DFT results

- Zn3Mo2O9 [P21/m]: DFT-PBEsol volume 14.7 Å³/atom [observed: volume 14.68 Å³/atom (diffraction)]
- triclinic Ba7Zn8W(CO3)8F16 [P1, triclinic]: DFT-r2SCAN volume 12.6 Å³/atom
- Hf5TiN6 [C2/m]: DFT-r2SCAN volume 11.3 Å³/atom
- orthorhombic AcPd2Al5 [Immm, orthorhombic]: DFT-r2SCAN volume 19.2 Å³/atom